| compound | symmetry | case | functional | result | observed |
|---|---|---|---|---|---|
| B2 AgY | - | - | PET-OMat-S (machine-learned potential) | bulk modulus B 64 GPa | bulk modulus = 70.1 GPa (single crystal, from measured single-crystal elastic constants) |
| A15 GaMo₃ | - | uniaxial strain ∥ [001]: +0.75% | PET-OMat-S (machine-learned potential) | average volume per atom 15.3 A^3/atom | unstrained GaMo3 (Pm-3n): volume = 15.05 Å³/atom (35 K, diffraction) |
| cubic HfMnF₆ | Fm3̄m | - | DFT-PBEsol | maximum spin magnetic moment on a single atom 4.483 Bohr magnetons | - |
| rhombohedral Zn₃Cd₂S₄Se | R3m | (0001) biaxial strain, ε = -1.2% | DFT-PBEsol | me* 0.12 m0 | - |